DFT-LDA predicts that C5H12Cl2N4OZn (No. 2) (under 3 GPa pressure) has a hole effective mass (harmonic mean over directions) of 3.141 mₑ.
HSE12s predicts that MnAuSe4 (P2/m) (spins up-up-down) has a highest spin moment of any atom of 4.032 Bohr magnetons.
DFT-LDA predicts that Nb5S2 (I4/mmm) has a calculated band gap of 0.0 eV.
vdW-DF3-opt1 gives YSc2As3 (I4/mmm) a density of states within about 0.2 eV of the Fermi energy of 0.125 states/eV per atom.
optB88-vdW gives PbMn2F6 (lead manganese fluoride) (No. 162) (spin-restricted) a volume per atom of 14 Å3/atom.
TASK gives MnNb2O6 (manganese niobium oxide) (No. 136) (same cell size and shape as CuNb2O6) a highest spin moment of any atom of 4.534 Bohr magnetons.
SevenNet-0 (machine-learned potential) predicts that Hf4Si2CP (No. 164) has an arithmetic mean of the Voigt and Reuss shear moduli of 68.18 GPa, an E_VRH of 179.3 GPa, a C11 of 229.1 GPa, a C12 of 127.4 GPa, a C13 of 129.1 GPa and a C33 of 222.5 GPa.
hybrid DFT (HSE06) gives Pd6Cu2Zn (Fmmm) a calculated band gap of 0.0 eV.
PET-OMAD-S (machine-learned potential) gives Ag5Ga3 (C2/m) a volume per atom of 16 Å3/atom.
HSE06+D3(BJ) gives Pt5S3Se6Te (No. 156) ((0001) in-plane biaxial strain of +0.75%) a density of states within about 0.4 eV of the Fermi energy of 0.195 states/eV per atom.
DFT-LDA predicts that Br (Pbcm) has an effective mass of electrons of 0.63 mₑ.
hybrid DFT (HSE06) predicts that Ba3Sn2O7 (barium tin oxide) (No. 65) has a volume per atom of 16 Å3/atom.
hybrid DFT (HSE06) predicts that AlGa4BAs6 (No. 156) ((11-20)-plane biaxial strain: +2%, cell clamped out of plane) has a calculated band gap of 0.6 eV.
TASK predicts that Ac2SiBr2 (No. 164) (remark: doubtful) has a hole effective mass (harmonic mean over directions) of 0.866 mₑ.
DFT (r2SCAN) predicts that intermetallic PdAgGa2 (No. 123) has a D_calc of 9.354 g/cm³, a mean NN distance of 2.695 Å and an average distance from the Ag site to its 14 nearest neighbors of 2.960 Å.
hybrid DFT (HSE06) gives Sr2LuIn3O8 (strontium lutetium indium oxide) (No. 166) (remark: doubtful) a hole effective mass (harmonic mean over directions) of 2.506 mₑ.
hybrid DFT (HSE06) predicts that intermetallic Au3Cu3Ga2 (No. 47) (remark: doubtful: it relaxed to a cell whose proportions differ from the given one's by over 8%) has a density of states within about 0.2 eV of the Fermi energy of 0.221 states/eV per atom.
optB88-vdW predicts that intermetallic TiRu2Al (No. 123) (remark: doubtful: it includes the strain energy of another functional's geometry) has a ΔHf of -0.7 eV/atom.
GAM gives intermetallic RuPt2AgIr4 (No. 166) (same cell size and shape as RuPt2AgCu4) a calculated band gap of 0.0 eV.
PET-OMAD-S (machine-learned potential) predicts that SnCN2 (No. 166) has a ΔHf of 0.2 eV/atom.
HSE06+D3(BJ) predicts that Ta2WS4Se2 (No. 187) ((0001) in-plane biaxial strain of -3%) has a density of states within about 0.2 eV of the Fermi energy of 0.357 states/eV per atom.
r2SCAN+D3(BJ) gives intermetallic BaCu2Bi4 (No. 65) a D_calc of 9.357 g/cm³, a mean NN distance of 2.851 Å, an a of 4.622 Å, a b of 18.31 Å, a unit-cell edge length c of 4.615 Å and an average distance from the Cu site to its 5 nearest neighbors of 2.784 Å.
DFT-LDA gives PbNiPt2O6 (lead nickel platinum oxide) (No. 65) a volume per atom of 12 Å3/atom.
DFT (PBEsol) predicts that Ir5Cu (P4/mmm) has a bulk elastic modulus of 329 GPa.
SevenNet-0 (machine-learned potential) predicts that Pb3In2O5Se (P4/mmm) (remark: without LO-TO splitting) has a highest-frequency Γ mode without LO–TO splitting of 606 cm⁻¹.
DFT (PBEsol) predicts that intermetallic TiRh2Al (No. 225) (same cell size and shape as TiCo2Al) has a calculated band gap of 0.0 eV.
BEEF-vdW gives VPO5 (No. 129) (initial symmetry P4/nmm) a C33 of 28.19 GPa, a C44 of 9.99 GPa, a Voigt-Reuss-Hill Poisson ratio ν_VRH of 0.257, a longitudinal sound speed in the polycrystalline material of 5.619 km s⁻¹, a polycrystalline transverse sound velocity of 3.212 km s⁻¹ and a Debye temperature from elastic wave velocities of 454.9 K.
DFT-LDA gives NiTe2 (R-3m) a volume per atom of 24 Å3/atom. As measured, NiTe2 (P-3m1) has a volume of 22.94 Å³/atom (diffraction).
optB88-vdW gives Zr3Ge (zirconium germanide) (No. 223) (same cell size and shape as Nb3Ge) a density of states within about 0.2 eV of the Fermi energy of 1.203 states/eV per atom.
DFT (r2SCAN) gives Zr4TiTaN6 (zirconium titanium tantalum nitride) (No. 38) ((100) in-plane biaxial strain of -2%) a density of states within about 0.4 eV of the Fermi energy of 0.338 states/eV per atom, a strain energy Es of 18.25 meV per atom and a mean in-plane stress σ∥ (positive = tensile) of -12.90 GPa.
DFT (r2SCAN) gives Y3ZrAs4 (Cmmm) a softest optical mode frequency at q = 0 (negative if unstable) of 99.58 cm⁻¹.
GLLB-SC gives Zn5SeTe4 (I-4) an effective mass of electrons of 0.10 mₑ.